When Pt2Hf3C2 (space group R-3m) is calculated with r2SCAN, the K0 is 194 GPa.
When W3ZrO8 (space group P6_3mc) is calculated with r2SCAN, the K0 is 176 GPa.
When Zr6As5N2H2 (space group R-3m) is calculated with r2SCAN+D4, the formation energy is -1.1 eV/atom.
We ran r2SCAN+rVV10 on a neutral N vacancy in Ca4TlN (space group Cmcm) and found that its total magnetic moment change ΔM upon vacancy formation is -2.87 μB.
We ran r2SCAN on HfSc3C2 (space group P3m1) and found that its calculated band gap is 0.0 eV.
When Co2Zr16As17 (space group R-3m) is calculated with r2SCAN, the mass density is 6.84 g cm⁻³, the ΔE vs. competing phases is 5 meV/atom, the cohesive energy Ec is 5.49 eV/atom and the density of states at the Fermi level is 0.35 per eV per atom.
We ran r2SCAN on ScZrCu2GeSi (space group I4mm) and found that its modulus of elasticity in shear is 79 GPa and its E is 197 GPa.
When Hf16AgC12S8 (space group R3m) is calculated with r2SCAN, the net spin moment is 0.0 μB/atom.
When manganese sesquioxide (space group R-3) is calculated with r2SCAN, the K0 is 184 GPa. Measurements on Mn2O3 (phase not stated) find a bulk modulus of 169.1 GPa.
We ran r2SCAN on V2Ag6C (space group P-3m1) and found that its formation energy is -0.1 eV/atom.
When Mn3Dy2Sb3O14 (space group C2/m) is calculated with r2SCAN+U, the mass density is 6.76 g cm⁻³ and the ΔE vs. competing phases is 36 meV/atom.
When hexagonal tantalum disilicide is calculated with r2SCAN, the cell volume per atom is 14 Å^3/atom. When TaSi2 (P6422) is measured, the volume is 14.47 Å³/atom (diffraction).